We ran SevenNet-0 (machine-learned potential) on PtPd2NiSi4 in Pm and found that its formation energy is -0.6 eV/atom.
When a free-standing 2D crystal of ordered Hf0.75Ti0.25Se2 is calculated with DFT (PBEsol), the ionization energy is 5.5 eV.
When MnSnO3 in R3c (at 2.5 GPa) is calculated with rigid-ion Morse (force field), the volume is 12 Å³/atom. As measured, MnSnO3 (R-3) at ambient pressure has a volume of 12.02 Å³/atom (diffraction).
We ran SevenNet-l3i5 (machine-learned potential) on CO2 in Fm-3m and found that its energy relative to the P41212 structure is 2866 meV/atom.
We ran PBE+D3(BJ) on tin oxide (SnO) in Pmn21 and found that its volume is 19 Å³/atom. Experiment gives SnO (P4/nmm) a volume of 17.48 Å³/atom (diffraction).
We ran PBE+D3(BJ) on MoWS3Se in P3m1 (-2.4% [0001] uniaxial strain) and found that its volume is 18 Å³/atom.
We ran Stillinger-Weber (force field) on ordered Cd0.25Zn0.75Te in P-43m and found that its shear modulus (Hill average) is 21.63 GPa, its Young's modulus (Hill average) is 57.19 GPa, its elastic constant C11 is 76.47 GPa, its elastic constant C12 is 42.04 GPa, its elastic constant C44 is 25.21 GPa and its Poisson's ratio (Hill average) is 0.322.
When tantalum silicide (TaSi2) in P6/mmm is calculated with DFT (PBE), the density of states at the Fermi level is 0.402 states/eV per atom and the mean Fermi velocity is 8.912 10⁵ m/s.
We ran mBJ on lithium vanadium bismuth oxide (Li2VBiO6) in R3 (remark: doubtful) and found that its mean electron effective mass is 1.06 m_e.
We ran DFT (PBE) on SnGeSi2O8 in Pm (at p = 5 GPa) and found that its longest distance from Ge to its first shell of neighbours is 1.921 Å and its change in volume is -2.122 %.
We ran r2SCAN meta-GGA on the Eu-Al compound EuAl4 in I4/mmm and found that its net magnetic moment is 1.4 μB/atom. Experiment gives it a saturation moment per atom of 1.36 μB (tetragonal BaAl4-type, single crystal, in a saturating field, 2 K, magnetisation versus field).
When Zn2Mg2TeSe3 in Fmm2 (biaxially strained by -0.75% in the (001) plane) is calculated with DFT (PBE), the volume is 27 Å³/atom.
We ran MACE-MPA-0 (machine-learned potential) on the Re-Ru compound ReRu in R-3m and found that its energy relative to the P3m1 structure is 96.74 meV/atom.
We ran PET-OMat-S (machine-learned potential) on Pb3SnRu2O9 in P4/mmm (+1.5% biaxial strain in the (001) plane) and found that its volume is 13 Å³/atom.
We ran r2SCAN+D3(BJ) on ordered Mg0.5Zn0.5 in R-3m (at p = 5 GPa) and found that its density of states within about 0.2 eV of the Fermi level is 0.332 states/eV per atom and its mean Fermi velocity is 12.40 10⁵ m/s.
We ran DFT (PBEsol) on the Co-Cu compound Co3Cu in P-3m1 (biaxially strained by +1.5% in the (11-20) plane) and found that its lattice constant a is 2.485 Å, its lattice constant c is 16.35 Å, its density is 9.251 g/cm³, its mean distance to the nearest neighbour is 2.429 Å, its shortest distance from Co to its first shell of neighbours is 2.421 Å and its longest distance from Co to its first shell of neighbours is 2.562 Å.
We ran RPBE on barium tin titanium oxide (BaSnTi2O6) in Amm2 (remark: doubtful: it relaxed to a cell whose proportions differ from the given one's by over 8%) and found that its theoretical smallest direct gap is 2.649 eV.
When Hf3Se2S4 in P-1 is calculated with r2SCAN+D3(BJ), the volume is 23 Å³/atom.
We ran DFT (PBE) on sodium lithium bismuth oxide (Na2LiBiO4) in P-6m2 and found that its formation energy is -1.1 eV/atom.
When titanium vanadium silicide (TiVSi4) in F222 is calculated with PET-MAD-S 1.6 (machine-learned potential) (remark: without LO-TO splitting), the highest zone-center phonon frequency is 461 cm-1.
When AlGa3As2Sb2 in R3m (biaxially strained by +1.5% in the (0001) plane) is calculated with DFT (PBE), the strain normal to the (0001) plane is -0.719 %.
We ran DFT (PBE) on ordered Ta0.5Nb0.5N in P-6 and found that its lattice constant a is 5.236 Å, its lattice constant c is 5.830 Å, its density is 10.86 g/cm³, its mean distance to the nearest neighbour is 2.096 Å, its shortest distance from Ta to its first shell of neighbours is 2.165 Å and its longest distance from Ta to its first shell of neighbours is 2.173 Å.
When strontium hafnium titanium oxide (Sr2HfTiO6) in P4/mcc is calculated with DFT (PBEsol), the mean electron effective mass is 0.82 m_e.
We ran DFT (PBE) on beta-Si3N4 in P63/m (started as P63/m) (remark: without LO-TO splitting) and found that its highest zone-center phonon frequency is 1028 cm-1. Experiment gives it a highest zone-centre phonon of 1047 cm⁻¹ (Raman).
We ran AM05 on NaLiLu2O4 in I-4m2 and found that its mean electron effective mass is 0.39 m_e.
We ran PET-OMAD-S (machine-learned potential) on AlInAsSb in R3m and found that its volume is 29 Å³/atom.
When BaAg2SnS4 in I222 (+4.5% shear strain between [100] and [010]) is calculated with revPBE, the hole mass (harmonic mean over directions) is 0.502 m_e, the energy relative to the unstrained cell is 2.389 meV/atom and the shear stress is 0.621 GPa.
When SnSi2O6 in C2 (biaxially strained by +1.2% in the (100) plane) is calculated with DFT (PBEsol), the theoretical band gap is 3.3 eV.
When HfGeTi2O8 in Pmm2 (applied [010]–[001] shear of +1.5%) is calculated with DFT-LDA, the theoretical band gap is 2.1 eV.
We ran PBE+D3(BJ) on SnZrSSe3 in P3m1 (biaxially strained by +1% in the (0001) plane) and found that its volume is 25 Å³/atom.
When SnF2 in Fm-3m (on the lattice of PbF2) is calculated with DFT-LDA, the mean distance to the nearest neighbour is 2.514 Å and the mean distance from the Sn site to its 8 nearest neighbours is 2.514 Å.
When calcium mercury tin selenide (CaHgSnSe3) in P-6 is calculated with HSE06 hybrid DFT, the theoretical smallest direct gap is 1.516 eV.